LaZn₂Sb [#123] was studied in MACE-MPA-0 (machine-learned potential), where its volume equals 24.1 Å³ per atom.

Within DFT-PBEsol, NiMn [#166] is found to have a net magnetic moment μ of 0.14 μB/atom.

MgHfPdIn [#216] was studied in DFT-HSE06, where its B0 equals 103 GPa.

TaRh₂ [#2] was studied in DFT-r2SCAN, where its volume equals 15.0 Å³ per atom.

Within DFT (LDA), Nb₄As₃P [#5] is found to have a formation energy from the elements of -0.85 eV atom⁻¹.

Within DFT-r2SCAN, tetragonal WO₃ [#130] (-1.5% strain applied along the [110] axis) is found to have a minimum optical phonon frequency ω_min at the Γ point (imaginary modes negative) of -124.2 cm-1.

Within rMS-RPBEl, Sr₂Cu [#139] (remark: doubtful) is found to have an average DOS within approximately ±0.2 eV of the Fermi level of 0.979 states/eV per atom and a mean carrier speed at the Fermi energy of 3.954 10⁵ m/s.

Within DFT-r2SCAN, LaScNi2Sn2 [P-3m1] is found to have a basal-plane ρe-ph at 300 K of 27.84 μΩ-cm, a ρph(300 K) along c of 33.57 μΩ-cm, an electron-phonon coupling constant λ of 0.312 and a mean free path le of conduction electrons at 300 K of 7.077 nm.

Within PET-MAD-S 1.6 (machine-learned potential), ZrMo2O8 [C2/c] (+2% uniaxial strain along [100]) is found to have a volume of 13.0 Å³ per atom. As measured, unstrained ZrMo2O8 (C2/c) has a volume of 13.00 Å³/atom (diffraction).

SOCl₂ [#11] was studied in r²SCAN+D3(BJ) (remark: doubtful), where its cell length b equals 10.29 Å.

W₂TiMoSe₈ [#156] was studied in rVV10 (remark: without LO-TO splitting), where its highest optical phonon frequency at Γ equals 321 cm-1.

Within DFT-HSE06, Sr₄Ir₄AlGaSi₂ [#107] is found to have a volume of 23.5 Å³ per atom.

Within DFT-r2SCAN, Al₂P [#164] is found to have a density of 2.806 g/cm^3, an average nearest-neighbor distance of 2.558 Å, an a of 3.255 Å, a c of 10.96 Å and an average distance from the P site to its 3 nearest neighbors of 2.372 Å.

Within BEEF-vdW, KAuSe₂ [#127] (-2% (100) biaxial strain) is found to have an E(ε) − E(0) of 4.232 meV atom⁻¹ and a direction-averaged in-plane stress σip (positive for tension) of -1.143 GPa.

Within GFN1-xTB (tight binding), Ge₂Si [#156] (-1.5% (0001) biaxial strain) (remark: doubtful: the gap is so narrow that the bands may be crossed or inverted) is found to have a calculated electronic band gap of 0.14 eV.

VTe2 [P-6m2] (-1% biaxial strain in the (0001) plane) was studied in r²SCAN+rVV10, where its lattice strain perpendicular to the (0001) planes equals 0.428 %.